First-principles data

## half-Heusler FeTiTe
r2SCAN meta-GGA results
average volume per atom: 16.6 Å3/atom

## RhVO4 (space group Pnma)
r2SCAN meta-GGA results
average volume per atom: 12.0 Å3/atom

## TlHfTeSe (space group P3m1)
r2SCAN meta-GGA results
average volume per atom: 30.6 Å3/atom

## Sr₄NTe₂F (space group P4mm)
r²SCAN+rVV10 results
average volume per atom: 27.7 Å3/atom

## SmNiGe (samarium nickel germanide) (space group P4/nmm)
r2SCAN meta-GGA results
average volume per atom: 19.2 Å3/atom

## NbNi3 (space group Pmmn)
r2SCAN meta-GGA results
average volume per atom: 12.0 Å3/atom
observed: volume = 12.32 Å³/atom (diffraction)

## ZnGeO₃ (space group C2/m)
HSE06 hybrid DFT results
average volume per atom: 15.4 Å3/atom

## Mg2PdAg (space group P4/mmm)
r²SCAN+rVV10 results
average volume per atom: 16.7 Å3/atom

## LaAuAl (space group Pnma)
r2SCAN meta-GGA results
average volume per atom: 23.2 Å3/atom

## Ce-Tc compound CeTc₂ (space group Fd-3m)
DFT (PBE) results
average volume per atom: 18.7 Å3/atom

## CaMo₂Si₂C (space group P4/mmm)
DFT (PBE) results
average volume per atom: 16.0 Å3/atom

## CeIr2Be2 (space group I4/mmm)
r2SCAN meta-GGA results
average volume per atom: 15.5 Å3/atom